Computed values

Within GGA-PBEsol, tetragonal BaMnGe (space group P4/nmm, tetragonal) (at 3 GPa) is found to have a density of states within about 0.2 eV of the Fermi energy of 0.863 states/eV per atom, a spin polarization ratio near the Fermi energy of -28.16 % and a highest spin magnetic moment among all atomic sites of 2.321 μB. As measured, BaMnGe (P4/nmm) at ambient pressure has an ordered moment of 3.7 μB (powder, for Mn, neutron diffraction).
Within PET-MAD-S 1.6 (machine-learned potential), tetragonal CuAg₂Pd (space group I4/mmm, tetragonal) is found to have a compression modulus of 117 GPa.
Within LDA, Bi2AsSe2 (space group C2/m) is found to have a formation energy from the elements of -0.2 eV per atom.
Within r²SCAN, Föppl-structure lithium peroxide (+1.5% shear strain between [0001] and [11-20]) is found to have a ΔE vs. the undeformed cell of 0.231 meV atom⁻¹ and a shearing stress (τ) of 0.621 GPa.
cubic Ni₃Rh (space group Pm3̄m, cubic) was studied in HSE, where its magnetic moment equals 1.0 μ_B/atom.
Within r²SCAN, B19 MoRh (space group Pmma) is found to have a formation energy from the elements of -0.2 eV per atom.
orthorhombic AsPO₄ (space group Cmcm, orthorhombic) was studied in GGA-PBEsol, where its conduction-band effective mass equals 1.15 m_e.
Within r²SCAN, antiperovskite Mn₃HgN (remark: not the ground state) is found to have a formation energy from the elements of -0.3 eV per atom.
tetragonal AgAuCdSiS₄ (space group I4̄, tetragonal) was studied in r²SCAN, where its computed band gap equals 1.0 eV.
Within HSE, YAsTe (space group P4/nmm) (at 3 GPa) is found to have a cell volume per atom of 24 Å3/atom.
HfTiVN3 (space group P3m1) (+0.8% biaxial strain in the (0001) plane) was studied in r²SCAN, where its out-of-plane strain normal to (0001) equals -0.703 %.
Within HSE03, Rh2Ni2Mg3In (space group Fmmm) (+3% biaxial strain in the (100) plane, other dimensions held) is found to have a computed band gap of 0.0 eV.
Within PET-OMat-S (machine-learned potential), orthorhombic VNi₅ (space group Cmmm, orthorhombic) is found to have a lowest zone-centre optic mode frequency (negative when imaginary) of 174.4 1/cm.
Within HSEsol, hexagonal YAuGa (space group P6₃/mmc, hexagonal) is found to have a cell volume per atom of 20 Å3/atom.
Within PET-OMAD-S (machine-learned potential), LaAgMg4In (space group P4/mmm) is found to have a formation energy from the elements of -0.2 eV per atom.
cubic LiNbIrIn (space group F4̄3m, cubic) was studied in BLYP, where its computed band gap equals 0.4 eV.
Within rVV10, orthorhombic InGaS₃ (space group Cmc2₁, orthorhombic) (+1.5% biaxial strain in the (010) plane) (remark: without LO-TO splitting) is found to have a highest phonon wavenumber at q = 0 (without LO–TO splitting) of 349 1/cm.
Within N12, Ti3Cu (space group Pm-3n) is found to have a formation energy from the elements of 0.0 eV per atom.
cubic magnesium gallium selenide (MgGa₂Se₄) (space group Fd3̄m, cubic) was studied in GW (G0W0 from r2SCAN), where its computed band gap equals 1.7 eV. In experiments on MgGa2Se4 (defect chalcopyrite-like, tetragonal, I-4), the band gap is 2.96 eV (powder, 300 K, UV-Vis-NIR diffuse reflectance).
Within GGA-PBEsol, trigonal ScInAl₂O₆ (space group P3̄m1, trigonal) (remark: without LO-TO splitting) is found to have a highest phonon wavenumber at q = 0 (without LO–TO splitting) of 773 1/cm.
orthorhombic SrCaPb₂O₆ (space group Pmc2₁, orthorhombic) was studied in SevenNet-0 (machine-learned potential), where its Hill-averaged shear modulus G_H equals 43.80 GPa, its VRH Young's modulus equals 114.9 GPa, its Poisson's ratio (Hill) equals 0.312, its polycrystalline longitudinal elastic wave velocity v_l equals 4.731 km/s, its polycrystalline transverse sound velocity equals 2.475 km/s and its Debye temperature Θ_D from the average sound velocity equals 335.6 K.
bismuthinite (Bi2S3) (space group Pnma) (+3.6% shear strain between [010] and [100]) was studied in rVV10 (remark: without LO-TO splitting), where its highest phonon wavenumber at q = 0 (without LO–TO splitting) equals 280 1/cm.
Within EAM (force field), tetragonal Pt₄Ag₃ (space group I4/mmm, tetragonal) is found to have a compression modulus of 159 GPa.
Within r²SCAN, cubic LiScCu₄ (space group F4̄3m, cubic) is found to have a D_calc of 6.127 g/cm^3, a mean nearest-neighbor separation of 2.579 Å, a lattice constant a of 6.923 Å and a ⟨d_NN⟩ (Sc site, 16-fold coordination) of 2.903 Å.